Calculated properties

HSE06 predicts that rhombohedral RbAsF6 in R-3 has a computed band gap E_g of 8.2 eV.
r2SCAN predicts that hexagonal TmBS3 in P63/m has a density of 4.20 g/cm³ and a ΔE vs. competing phases of 122 meV atom⁻¹.
r2SCAN gives Mn2Ni2N in P4/mmm a highest magnetic moment on any atom of 3.06 Bohr magnetons, a spontaneous magnetization of 0.00 T, an abs(P(E_F)) of 0.0 % and an energy change from FM to the most stable non-FM ordering of -9.4 meV per magnetic atom.
r²SCAN+U predicts that triclinic FeZrF6 in P-1 has a computed minimum direct band gap of 3.25 eV.
r2SCAN gives rhombohedral Na3Co4O8 in R-3m an average volume per atom of 10 Å³/atom.
r²SCAN+U gives tetragonal Sr3Fe2O5Br2 in I4/mmm an average volume per atom of 17 Å³/atom. Experiment gives it a volume of 16.56 Å³/atom (diffraction).
r2SCAN predicts that cubic CeMgNi4 in F-43m has an average binding energy of interstitial H of 0.24 eV atom⁻¹, a volumetric swelling on hydrogen uptake of 28.1 %, a number of H atoms inserted per formula unit of 6, an E_hull of the H-filled phase (that phase excluded from the hull) of 25 meV atom⁻¹ and a mean binding energy of the H atoms taken up on filling of 0.24 eV.
r²SCAN+D4 gives monoclinic Y2AlO3Cl3 in C2/m a total magnetic moment per atom of 0.0 μB per atom.